{"compound": "CrMnTe2I", "space_group": "Pnma", "method": "r2SCAN+rVV10", "V/N [A^3/atom]": 27.7}
{"compound": "CsKGe2I6", "space_group": "R3", "method": "r2SCAN+rVV10", "V/N [A^3/atom]": 41.8}
{"compound": "Cs5Fe2N3F10", "space_group": "C2/m", "method": "r2SCAN+U", "V/N [A^3/atom]": 22.0}
{"compound": "ordered KMg0.5Cd0.5Br3", "space_group": "Pmn21", "method": "r²SCAN", "V/N [A^3/atom]": 29.6}
{"compound": "WSb2O6", "space_group": "P21/c", "experiment": "WSb2O6 (P-1): volume = 14.04 Å³/atom (295 K, diffraction)", "method": "GGA-PBE", "V/N [A^3/atom]": 14.1}
{"compound": "Rb", "space_group": "Fddd", "experiment": "Rb (Im-3m): volume = 88.14 Å³/atom (77 K, diffraction)", "method": "r²SCAN", "V/N [A^3/atom]": 97.3}
{"compound": "AgTeF6", "space_group": "Fm-3m", "method": "r²SCAN", "V/N [A^3/atom]": 19.9}
{"compound": "La2NaPS2", "space_group": "P-3m1", "method": "r²SCAN", "V/N [A^3/atom]": 26.4}
{"compound": "potassium actinium tin oxide (KAcSn2O6)", "space_group": "P4/mmm", "method": "r2SCAN+rVV10", "V/N [A^3/atom]": 13.6}
{"compound": "iron niobium iodide (FeNbI6)", "space_group": "C2", "method": "r2SCAN+U+rVV10", "V/N [A^3/atom]": 36.1}
{"compound": "AuCs6SbPo", "space_group": "P-6", "method": "r2SCAN+rVV10", "V/N [A^3/atom]": 51.2}
{"compound": "Ir2Se2BrCl", "space_group": "P2/m", "method": "r2SCAN+rVV10", "V/N [A^3/atom]": 21.5}
{"compound": "WO2Cl", "space_group": "Imm2", "method": "r²SCAN", "V/N [A^3/atom]": 18.2}
{"compound": "ScAu8 intermetallic", "space_group": "I4/mmm", "method": "r²SCAN", "V/N [A^3/atom]": 17.8}
{"compound": "K2CoSe2", "space_group": "Immm", "method": "GGA-PBEsol", "V/N [A^3/atom]": 25.1}
{"compound": "SbF3", "space_group": "P63", "experiment": "SbF3 (Ama2): volume = 16.76 Å³/atom (diffraction)", "method": "r2SCAN+D3", "V/N [A^3/atom]": 17.1}